Within PBEsol, ordered Mg₀.₄Zn₀.₆S [Imm2] (+1% uniaxial strain along [010]) is found to have a volume of 21 Å³ per atom.
Within HSE06+D3, C₁₂H₈N₂O₄ [P1̄] is found to have a volume of 10 Å³ per atom. As measured, it has a volume of 9.78 Å³/atom (298 K, diffraction).
Within r2SCAN, GaPt₂Ni₃ [Cmmm] is found to have a volume of 13 Å³ per atom.
Al₄NPAs₂ [P3m1] (at 2 GPa) was studied in r2SCAN, where its volume equals 18 Å³ per atom.
MgGeO3 [Pbca] (-1.5% biaxial strain in the (001) plane) was studied in r2SCAN+D3(BJ)-ATM, where its volume equals 11 Å³ per atom. Experimentally, unstrained MgGeO3 (C2/c) has a volume of 10.88 Å³/atom (293 K, diffraction).
GaAu₅P [P4/mmm] was studied in optB88-vdW, where its volume equals 18 Å³ per atom.
ZrFe2In5 [I4/mmm] was studied in PET-OMat-S (machine-learned potential), where its volume equals 20 Å³ per atom.
Within vdW-DF, TeAsI [P3m1] is found to have a volume of 36 Å³ per atom.
Within r2SCAN+rVV10, PtSeO₄ [Cmcm] (at 2.5 GPa) is found to have a volume of 11 Å³ per atom.
Within rev-vdW-DF2, MoF₆ [P3̄1m] (at 1.5 GPa) is found to have a volume of 13 Å³ per atom. When MoF6 (Pnma) at ambient pressure is measured, the volume is 14.21 Å³/atom (diffraction).
Within MACE-MPA-0 (machine-learned potential), MnRh2SO8 [P2/m] is found to have a volume of 10 Å³ per atom.
Within SCAN, Pt5NiAg4 [P4/mmm] is found to have a volume of 15 Å³ per atom.
T′-phase CuLa₂O₄ was studied in r2SCAN, where its volume equals 14 Å³ per atom. As measured, CuLa2O4 (Cmce) has a volume of 13.63 Å³/atom (diffraction).
Cu₂Rh₅Mn [I4/mmm] (+1.6% biaxial strain in the (100) plane) was studied in HSE06, where its volume equals 14 Å³ per atom.
Sr2Pt3LiBi4 [P-4m2] was studied in r2SCAN+SOC, where its volume equals 26 Å³ per atom.
Ca3LaSe4 [Cmmm] was studied in r2SCAN, where its volume equals 27 Å³ per atom.
Fe3Co3Ni [Fmm2] was studied in r2SCAN, where its volume equals 11 Å³ per atom.
Within r2SCAN, ordered Hf₀.₅Zr₀.₅Mo₂O₈ [C2] is found to have a volume of 13 Å³ per atom.
Within PET-MAD-S 1.6+D3(BJ) (machine-learned potential), PF₄ [P1] is found to have a volume of 15 Å³ per atom.
AlCo₃Ta₂ [Cmmm] was studied in MACE-MPA-0 (machine-learned potential), where its volume equals 13 Å³ per atom.
Within rev-vdW-DF2, HgPbSe₂ [Amm2] (at 2 GPa) is found to have a volume of 25 Å³ per atom.
Within PBEsol, Ni₂PdRhGe₂ [P4mm] is found to have a volume of 13 Å³ per atom.
NbMo7 [P4/mmm] was studied in MACE-MPA-0 (machine-learned potential), where its volume equals 16 Å³ per atom.
Within mBEEF, Ga₃InBAs₅ [R3m] (at 8 GPa) is found to have a volume of 20 Å³ per atom.